First-principles data

## Al1 C2 Hf1 (P4/mmm, tetragonal)
HSE results
volume: 11.4 Å³/atom

## LaSeO3H (P21/m)
r²SCAN+D4 results
volume: 18.9 Å³/atom

## ordered AlP0.6Sb0.4 (R3m, rhombohedral), -4.5% equibiaxial strain in (10-10)
HISS+SOC results
volume: 22.1 Å³/atom

## ordered Hf0.5Zr1.5Pd (P4mm, tetragonal)
TM results
volume: 19.5 Å³/atom

## Ag1 Al3 (Pmmm, orthorhombic)
GGA-PBEsol results
volume: 16.3 Å³/atom

## Ni1 V1 (P2_1/m, monoclinic)
OFR2 results
volume: 11.5 Å³/atom

## Hg2Cu3S5 (R3m)
r²SCAN+D4 results
volume: 19.9 Å³/atom

## As1 Nb1 Zr1 (I4/mmm, tetragonal), -1.6% equibiaxial strain in (001)
r²SCAN results
volume: 18.1 Å³/atom

## ordered Ba0.5Ca0.5S (R-3m, rhombohedral)
r²SCAN results
volume: 27.9 Å³/atom

## cinnabar (HgS), -1.5% equibiaxial strain in (10-10)
r²SCAN+D3(BJ) results
volume: 23.7 Å³/atom
experiment: unstrained HgS (P3221): volume 23.55 Å³/atom (diffraction)

## Au1 Pt2 Sn1 (P4/mmm, tetragonal)
LDA results
volume: 16.5 Å³/atom

## Pt1 Ru1 (P4/nmm, tetragonal)
SCAN results
volume: 14.1 Å³/atom

## Ba1 Ra1 Se2 (Pmmm, orthorhombic), 3/3 superlattice
GGA-PBEsol results
volume: 36.8 Å³/atom

## Ag2 Cu2 In2 Ti1 Zr1 (P-4m2, tetragonal)
HSE03+SOC results
volume: 17.4 Å³/atom

## Ca3 N2 (C2/m, monoclinic)
HSE results
volume: 17.2 Å³/atom

## Pt1 Rh1 W1 (I4mm, tetragonal)
r²SCAN+rVV10 results
volume: 14.7 Å³/atom

## Ag1 F6 In1 Rb2 (Fm-3m, cubic)
WC results
volume: 17.8 Å³/atom

## Al3 Pt1 Sr1 (I4mm, tetragonal)
LDA results
volume: 20.0 Å³/atom

## D022 WNi3
SevenNet-l3i5 (machine-learned potential) results
volume: 12.0 Å³/atom

## InAl3NSb3 (R3m)
HSE results
volume: 24.3 Å³/atom

## C1 Ru1 Ti1 (Pmn2_1, orthorhombic)
GGA-PBEsol results
volume: 11.6 Å³/atom

## C2 Sc3 (R-3c, rhombohedral)
r²SCAN results
volume: 15.2 Å³/atom

## Ag1 Cu2 Sb1 Te4 (I-42m, tetragonal), at 2 GPa
PET-OMat-S (machine-learned potential) results
volume: 29.1 Å³/atom

## Cd1 Mg2 O2 S1 (Cm, monoclinic)
r²SCAN results
volume: 15.8 Å³/atom

## Cu1 Ir1 Mo2 (Fmmm, orthorhombic)
r²SCAN results
volume: 14.2 Å³/atom

## Ga5 In3 S3 Se5 (P3m1, trigonal), at 3 GPa
rVV10 results
volume: 24.3 Å³/atom

## Ca6 Se8 Zr1 (Fm-3m, cubic), +1.2% equibiaxial strain in (111)
GGA-PBEsol results
volume: 26.7 Å³/atom

## Al2 As2 In1 N1 (Cm, monoclinic), at 4 GPa
HSE results
volume: 18.5 Å³/atom

## Ag2 H6 Sn1 (P-3m1, trigonal)
GGA-PBEsol results
volume: 12.9 Å³/atom

## WRh2Al (P4/mmm)
PET-OMAD-S (machine-learned potential) results
volume: 13.8 Å³/atom

## C6 Ge1 Si5 (C222, orthorhombic)
r²SCAN results
volume: 10.6 Å³/atom

## Cd5 Hg1 Se4 Te2 (P3m1, trigonal), +4.5% uniaxial deformation along [11-20]
GGA-PBEsol results
volume: 30.5 Å³/atom